Task: estimate the PBE+D3(BJ) result for HgPbSeTe (space group #156) (remark: without LO-TO splitting).
Answer: highest zone-center phonon 166 cm⁻¹

Task: estimate the HSE06@PBE result for LiKH2Te2 (space group Pm) (-1.6% uniaxial strain parallel to [001]).
Answer: theoretical smallest direct gap 3.091 eV

Q: What does B3PW91 give for TiGeO$_4$ (space group #216) (under 1.5 GPa pressure)?
A: The theoretical smallest direct gap is 6.543 eV.

Task: estimate the PBE+D3 result for Ga$_4$TeSe$_2$S (space group #156).
Answer: hole mass (harmonic mean over directions) 0.299 m_e

Q: What does MS2 give for wurtzite ZnS (from an initial WZ structure) (remark: doubtful: it includes the strain energy of another functional's geometry)?
A: The energy relative to the P63mc (form 1) structure is 1.71 meV/atom.

Q: What does HSE06@PBE give for ordered Mg$_{0.25}$Zn$_{0.75}$Te (space group #186)?
A: The theoretical smallest direct gap is 2.305 eV.
Experimentally, Mg0.25Zn0.75Te (alloy, F-43m) has a band gap of 2.4 eV (UV-vis-NIR transmittance).

Q: What does MS2 give for TiZrHfN$_3$ (space group #156) (under biaxial strain of +1.5% in the (0001) plane) (remark: doubtful: the k-mesh, or the interpolation on it, may be too coarse)?
A: The density of states within about 0.2 eV of the Fermi level is 0.342 states/eV per atom.

Task: estimate the PBE+D3(BJ) result for spinel In$_2$MgSe$_4$ (remark: doubtful).
Answer: static dielectric constant 13.7

Q: What does r²SCAN+D3(BJ) give for SnSi$_2$ (space group #8) (under uniaxial strain of +3.6% in the [100] direction)?
A: The volume is 24.8 Å³ per atom.

Task: estimate the DFT-LDA result for ZrSiS (space group #129) (under biaxial strain of +1% in the (001) plane).
Answer: strain normal to the (001) plane -0.737 %

Task: estimate the GGA-PBEsol result for V3RuCo2Si3 (space group Imm2) (+1.2% biaxial strain in the (001) plane).
Answer: density of states within about 0.2 eV of the Fermi level 0.542 states/eV per atom, energy relative to the unstrained cell 3.405 meV/atom and mean in-plane stress, positive in tension 3.342 GPa

Task: estimate the DFT-LDA result for ordered Sc$_{0.75}$In$_{0.25}$N (space group #221) (constrained to the Sc$_3$TiN$_4$ lattice).
Answer: lowest optical phonon at the zone centre (negative if imaginary) 164.8 cm⁻¹

Q: What does GGA-PBE give for ordered SnSe$_{1.25}$S$_{0.75}$ (space group #8) (under uniaxial strain of +0.5% in the [100] direction)?
A: The lattice constant a is 13.35 Å, the lattice constant b is 7.593 Å, the lattice constant c is 7.795 Å, the density is 4.979 g/cm³, the mean distance to the nearest neighbour is 2.670 Å and the shortest distance from Sn to its first shell of neighbours is 2.615 Å.

Task: estimate the GGA-PBEsol result for a sheet of Zr2S3Se (+1.6% biaxial strain in its plane).
Answer: ionization energy 6.70 eV

Task: estimate the GGA-PBEsol result for TaWP2Cl2 (space group P-6m2) (remark: doubtful: it includes the strain energy of another functional's geometry).
Answer: formation energy -0.11 eV per atom

Task: estimate the GGA-PBE result for HfZrSnO6 (space group P3m1) (at 5 GPa).
Answer: hole mass (harmonic mean over directions) 0.985 m_e

Task: estimate the GGA-PBEsol result for ordered Hf$_{0.25}$Zr$_{0.75}$O$_2$ (space group #111).
Answer: lowest optical phonon at the zone centre (negative if imaginary) 98.50 cm⁻¹, mean electronic relative permittivity 5.482, long-wavelength refractive index (mean over directions) 2.341 and birefringence (extraordinary less ordinary index) -0.120

Task: estimate the r²SCAN result for Mn2HfO4 (space group P4122).
Answer: magnetic moment 0.00 μB per atom

Task: estimate the DFT-LDA result for a 2D form of MoS$_2$ (biaxial in-plane strain ε = +1.5%).
Answer: electron affinity 4.57 eV

Task: estimate the GGA-PBEsol result for PbMgS$_2$ (space group #59) (under uniaxial strain of -1% in the [100] direction).
Answer: lattice constant a 3.802 Å, lattice constant b 5.696 Å, lattice constant c 7.996 Å, density 5.670 g/cm³, mean distance to the nearest neighbour 2.649 Å and shortest distance from S to its first shell of neighbours 2.579 Å

Q: What does GGA-PBEsol give for a 2D form of W$_3$NbS$_8$?
A: The work function is 5.80 eV.

Task: estimate the GGA-PBEsol result for IrSc (space group #221) (constrained to the LuIr lattice).
Answer: theoretical band gap 0.00 eV

Task: estimate the DFT-LDA result for β-TaNO (space group P21/c).
Answer: shortest distance from O to its first shell of neighbours 2.001 Å and longest distance from O to its first shell of neighbours 2.140 Å

Q: What does MS2 give for a 2D form of BiCoSbTe$_4$?
A: The density of states within about 0.2 eV of the Fermi level is 0.363 states/eV per atom, the spin polarisation near the Fermi level is 89.18 % and the largest spin moment on one atom is 1.106 μB.